First-principles data

We ran DFT (PBEsol) on an isolated sheet of HfS2 (uniaxially strained in-plane by +0.75%, normal to a shortest lattice vector) and found that its electron affinity is 5.20 eV. We ran PW91 on Ba2ZrTiO6 (space group No. 123) (+2% biaxial strain parallel to (001)) and found that its electron effective mass is 0.65 m_e. When SrYbMg4Bi4 (space group No. 12) is calculated with SevenNet-0 (machine-learned potential), the cell volume per atom is 31.8 Å³ per atom. When NbP (space group No. 187) (at the lattice parameters of MoP) is calculated with DFT (PBEsol) (remark: without LO-TO splitting), the highest-frequency Γ mode without LO–TO splitting is 430 cm^-1. In experiments on unstrained NbP (non-centrosymmetric body-centred tetragonal (NbAs type), I41md), the highest zone-centre phonon is 389.2 cm⁻¹ (single crystal, 300 K, polarized micro-Raman). We ran DFT (PBEsol) on an isolated sheet of NbTe2 and found that its electron work function is 5.05 eV. When Ti3GeO8 (space group No. 8) (-1.5% biaxial strain parallel to (100)) is calculated with revPBE, the calculated lowest direct band-gap energy E_dir is 2.679 eV. When In3AsSb2 (space group No. 44) (+2.25% biaxial strain parallel to (001)) is calculated with DFT (PBE), the min. optical phonon freq. at Γ (imag. as negative) is 41.65 cm^-1. We ran DFT (PBEsol) on an isolated sheet of WSeTe (biaxial strain ε∥ = -2.4%) and found that its elastic strain energy is 16.40 meV/atom and its average in-plane stress σ2D (+ tensile, − compressive) is -3.496 N/m. We ran MACE-MPA-0 (machine-learned potential) on CoPdNi2 (space group No. 160) and found that its cell volume per atom is 12.3 Å³ per atom. When 21R-SiC is calculated with Vashishta (force field), the cell volume per atom is 10.3 Å³ per atom. When SiC (P3m1) is measured, the volume is 10.34 Å³/atom (diffraction). We ran HSE06@PBE on MgCdSn2O6 (space group No. 146) (+0.5% biaxial strain parallel to (0001)) and found that its calculated energy band gap is 3.28 eV. When In2AsSb (space group No. 156) is calculated with r2SCAN meta-GGA, the min. optical phonon freq. at Γ (imag. as negative) is 35.29 cm^-1. We ran DFT (PBE) on ZnGeCSe (space group No. 24) (remark: doubtful: so small a gap may close between the k-points) and found that its calculated energy band gap is 0.08 eV. When ScBSe3 (space group I-4m2) (+3% biaxial strain in the (001) plane) is calculated with PET-MAD-S 1.6 (machine-learned potential), the cell volume per atom is 21.6 Å³ per atom. We ran r2SCAN meta-GGA on Ta4WZr2C7 (space group Cm) and found that its E_form is -0.72 eV atom⁻¹. We ran HSE06@PBE on an isolated sheet of HfSTe (biaxial strain ε∥ = +0.75%) (remark: doubtful) and found that its electron affinity is 4.90 eV. We ran r²SCAN+rVV10 on LiMo3S6 (space group No. 164) and found that its calculated energy band gap is 0.00 eV. We ran WC on Pb2ZnO3 (space group No. 12) (at the lattice parameters of Sn2ZnO3) (remark: doubtful) and found that its directionally averaged hole effective mass (harmonic mean) is 0.931 m_e. When a sheet of Sb2STe2 is calculated with DFT (PBE) (remark: doubtful), the ionization potential (IP) is 5.62 eV. We ran DFT-LDA on Ta2S5 (space group Cmmm) (at 1.5 GPa) and found that its calculated energy band gap is 0.00 eV. We ran SevenNet-l3i5 (machine-learned potential) on Lu3In2P5 (space group No. 12) and found that its E_form is -0.90 eV atom⁻¹. When PbSiCSn (space group No. 156) (under 1.5 GPa) is calculated with DFT (PBE), the mean density of states in a window of roughly ±0.4 eV centred on EF is 0.339 states/eV per atom. When Si7C3 (space group R3m) is calculated with GFN1-xTB (tight binding) (remark: doubtful: it relaxed to a cell whose proportions differ from the given one's by over 8%), the bulk elastic modulus is 129 GPa. When PbTiO3 (space group No. 221) (under 5 GPa) is calculated with SevenNet-l3i5 (machine-learned potential), the speed of sound (longitudinal, polycrystalline) is 6.213 km/s, the polycrystalline shear wave velocity is 3.369 km/s and the Debye temperature (elastic) is 486.3 K. Experiment gives PbTiO3 (P4mm) at ambient pressure a Debye temperature of 337 K (polycrystal, calorimetric, specific heat). When Zn2Sn3O8 (space group No. 12) (under 4.5 GPa) is calculated with PBE0@PBE, the calculated energy band gap is 4.13 eV. When Ti4N4SO (space group No. 8) is calculated with DFT (PBEsol), the cell volume per atom is 16.6 Å³ per atom. When NbCrN2 (space group No. 25) is calculated with PET-OMat-S (machine-learned potential), the cell volume per atom is 9.6 Å³ per atom. We ran GW (G0W0@PBE) on MgO (under 3 GPa) and found that its calculated energy band gap is 7.56 eV. Experimentally, MgO (rock-salt, Fm-3m) at ambient pressure has a band gap of 7.8 eV (approximate). We ran HSE06 hybrid DFT on Cd3ZnSeTe3 (space group No. 160) (under 0.5 GPa) and found that its calculated lowest direct band-gap energy E_dir is 1.254 eV. We ran DFT (PBEsol) on hexagonal NbSi2 and found that its mean density of states in a window of roughly ±0.2 eV centred on EF is 0.366 states/eV per atom, its shear modulus (VRH average) is 148.5 GPa, its polycrystalline Young's modulus (Hill) is 352.7 GPa, its second-order elastic constant C11 is 372.1 GPa, its second-order elastic constant C12 is 78.91 GPa and its second-order elastic constant C13 is 82.54 GPa. In the lab, it shows a shear modulus of 153.2 GPa (single crystal, resonant ultrasound spectroscopy), a Young's modulus of 362 GPa, a C11 of 380.2 GPa (single crystal, resonant ultrasound spectroscopy), a C12 of 75.9 GPa (single crystal, resonant ultrasound spectroscopy) and a C13 of 88.3 GPa (single crystal, resonant ultrasound spectroscopy). When MgZn4S5 (space group No. 119) is calculated with DFT (PBE), the cell volume per atom is 20.7 Å³ per atom. We ran DFT (PBEsol) on cubic Na3SbSe4 (+2% biaxial strain in (001), no Poisson relaxation) and found that its min. optical phonon freq. at Γ (imag. as negative) is 51.58 cm^-1.